MnP-type iron arsenide, -0.8% biaxial strain in the (001) plane | PBEsol | lattice constant a: 5.340 Å | b-axis lattice constant: 3.193 Å | cell length c: 6.000 Å | mass per unit volume: 8.490 g/cm³ | mean nearest-neighbor separation: 2.298 Å | distance from arsenic to the closest atom in its first coordination shell: 2.298 Å [measured: FeAs (MnP-type orthorhombic, Pnma): a = 5.443, b = 3.374, c = 6.028 Å (Pnma setting, Guinier X-ray powder diffraction, on the paper's own axes); unstrained FeAs (Pnma): density 7.83 g/cm³]
MoSeTe (space group P-6m2) | PBE+D3(BJ) | lattice constant a: 3.383 Å | cell length c: 13.21 Å | mass per unit volume: 7.672 g/cm³ | mean nearest-neighbor separation: 2.625 Å | distance from tellurium to the closest atom in its first coordination shell: 2.699 Å | maximum distance from Te to its first-shell neighbors: 2.699 Å